Computed values

Formula & Symmetry & experiment & Method & Formation energy per atom [eV atom⁻¹] \\
\hline
cesium hexaiodostannate double perovskite & - & - & vdW-DF-cx & -0.95 \\
Hf$_{3}$Si$_{2}$ & P4/mbm & - & r²SCAN+rVV10 & -0.86 \\
Pt$_{2}$Er Laves phase & - & formation enthalpy = -1.117 eV/atom (powder, direct synthesis calorimetry) & revTPSS & -1.09 \\
ZrGeTe$_{4}$ & Cmc2$_{1}$ & - & rev-vdW-DF2 & -0.52 \\
Cs5P5Se12 & P-4 & - & GGA-PBEsol & -0.62 \\
Li$_{2}$MoO$_{6}$Te & P2$_{1}$/c & - & r²SCAN+rVV10 & -1.97 \\
InGdBa$_{2}$Te$_{5}$ & Cmc2$_{1}$ & - & GGA-PBE & -1.33 \\
neodymium hexaboride & Pm-3m & formation enthalpy = -327 kJ/mol (at 298 K) & optB88-vdW & -0.49 \\